First-principles data

compound & space group & case & theory & result & expt. \\
\hline
Nb$_3$N$_2$ & No. 166 & +3% (0001) biaxial strain & PBE & DOS near E$_F$ (about ±0.2 eV) 0.525 states/eV per atom; E$_{strained}$ − E$_{unstrained}$ 27.59 meV atom⁻¹; direction-averaged in-plane stress σ$_{ip}$ (positive for tension) 11.28 GPa & - \\
β-SiC & - & [001] axis strained uniaxially by -0.5% & vdW-DF-cx & volume per atom 10.5 Å^3/atom & unstrained SiC (F-43m): volume 10.35 Å³/atom (diffraction) \\